DFT results

We ran GFN1-xTB (tight binding) on Si3C (space group #44) and found that its V/N is 16.2 Å³/atom.

We ran PBEsol on SrRaBr4 (space group #166) (biaxial ε_∥ = +1%, (0001) plane) and found that its V/N is 36.1 Å³/atom.

We ran r2SCAN on Li5H4F (space group C2/m) and found that its V/N is 8.1 Å³/atom.

When Ag7Si (space group Fm-3m) is calculated with GFN1-xTB (tight binding) (remark: without LO-TO splitting), the highest Γ-point phonon frequency is 184 cm^-1.

We ran PBEsol on Ga3Ti2N5 (space group #44) (constrained to the Sc2Ga3N5 lattice) and found that its N(E) within ~0.2 eV of E_F is 0.414 states/eV per atom.

When AlTaTiC (space group #186) is calculated with BEEF-vdW, the formation energy from the elements is -0.68 eV per atom.

When La3PSe2 (space group #12) is calculated with HSEsol, the computed energy gap is 0.00 eV.

We ran N12 on SrBa2As2 (space group #164) and found that its incompressibility is 31 GPa.

We ran r2SCAN on Pb2GeSi7 (space group #160) (constrained to the Sn2GeSi7 lattice) and found that its N(E) within ~0.2 eV of E_F is 0.091 states/eV per atom.

When Ru2Lu (space group #227) is calculated with WC, the formation energy from the elements is -0.31 eV per atom.

We ran LDA on Pb5Se4Te (space group #160) (remark: doubtful: the gap is so narrow that the bands may be inverted) and found that its hole effective mass m_h* harmonically averaged over directions is 0.427 m₀.

We ran PBEsol on SnIn (space group #123) and found that its unit-cell edge length a is 3.181 Å, its length of lattice vector c is 5.160 Å, its calculated density is 7.425 g cm⁻³, its mean NN distance is 3.181 Å, its shortest bond length from Sn to its first coordination sphere is 3.181 Å and its distance from tin to the furthest atom in its first coordination sphere is 3.423 Å.

We ran HSE06 on TiVCr4 (space group F-43m) and found that its N(E) within ~0.2 eV of E_F is 0.426 states/eV per atom, its Hill-averaged shear modulus G_H is 79.58 GPa, its Hill Young's modulus E_H is 215.7 GPa, its elastic stiffness c11 is 324.2 GPa, its elastic stiffness c12 is 209.6 GPa and its elastic stiffness c44 is 99.18 GPa.

We ran HSE06 on NbAg3S2TeSe (space group #8) (+2% (001) biaxial strain, out-of-plane dimension fixed) and found that its computed energy gap is 2.06 eV.

We ran LDA on AlGaNi2 (space group #225) (remark: without LO-TO splitting) and found that its highest Γ-point phonon frequency is 318 cm^-1.

We ran HSE06 on Mo3Ta (space group #63) and found that its V/N is 15.9 Å³/atom.

When Zn2Ni2NbTi (space group #164) (under 20 GPa) is calculated with HSE06 (remark: without LO-TO splitting), the highest Γ-point phonon frequency is 355 cm^-1.

We ran PBEsol on GaBP2 (space group #156) and found that its formation energy from the elements is -0.15 eV per atom.

When Nb2TiZr3N6 (space group #12) is calculated with HSE06, the V/N is 11.0 Å³/atom.

When MgRb2I4 (space group #139) is calculated with LDA, the computed direct band gap is 2.685 eV.

We ran MACE-MPA-0+D3(BJ) (machine-learned potential) on SiP (silicon monophosphide) (space group #166) and found that its V/N is 20.0 Å³/atom. Experimentally, SiP (Cmc21) has a volume of 20.64 Å³/atom (293 K, diffraction).

We ran PBEsol0 on MgInAlO4 (space group R3m) (+3% uniaxial strain along [0001], other dimensions held) and found that its computed energy gap is 4.71 eV.

We ran r2SCAN on Ga4YN5 (space group #87) and found that its formation energy from the elements is -0.46 eV per atom.

We ran PBEsol on Ir6CrTi (space group #123) and found that its N(E) within ~0.4 eV of E_F is 0.725 states/eV per atom, its spin polarisation of the electronic states near the Fermi level is 21.12 %, its Hill-averaged shear modulus G_H is 219.9 GPa, its Hill Young's modulus E_H is 542.6 GPa, its elastic stiffness c11 is 660.0 GPa and its elastic stiffness c12 is 121.8 GPa.

We ran PBEsol on Hf3SiO8 (space group #71) and found that its minimum optical phonon frequency ω_min at the Γ point (imaginary modes negative) is 47.66 cm^-1, its mean clamped-ion dielectric constant is 4.688 and its long-wavelength refractive index n_∞ averaged over polarisation directions is 2.165.

We ran LAK on FeGa2S4 (space group P-42m) (remark: not the ground state) and found that its max. atomic spin moment m_s is 3.453 Bohr magnetons.

When Al5Ta3 (space group #47) is calculated with HSE06 (remark: doubtful: it includes the strain energy of another functional's geometry), the formation energy from the elements is -0.28 eV per atom.

We ran r2SCAN+D4 on LiH (lithium hydride) (space group #160) (biaxial ε_∥ = -3%, (0001) plane) and found that its static dielectric constant is 11.5. In the lab, unstrained LiH (Fm-3m) shows a static permittivity of 12.9 (table mostly at 300 K).

When hexagonal lanthanum(III) oxide (space group #164) ([1-100]–[0001] shear strain: +3.6%) is calculated with PBEsol (remark: without LO-TO splitting), the highest Γ-point phonon frequency is 441 cm^-1. In the lab, unstrained La2O3 (P-3m1) shows a highest zone-centre phonon of 408 cm⁻¹ (single crystal, Raman spectroscopy).

When wurtzite-derived Mg2PN3 (+1% [001] uniaxial strain) is calculated with PBEsol, the E_strain is 0.472 meV per atom and the tension-positive uniaxial stress is 1.409 GPa.

When InZnCa (space group #12) is calculated with WC, the N(E) within ~0.2 eV of E_F is 0.369 states/eV per atom.

We ran optB88-vdW on Cd3Au2 (space group #166) and found that its N(E) within ~0.2 eV of E_F is 0.332 states/eV per atom.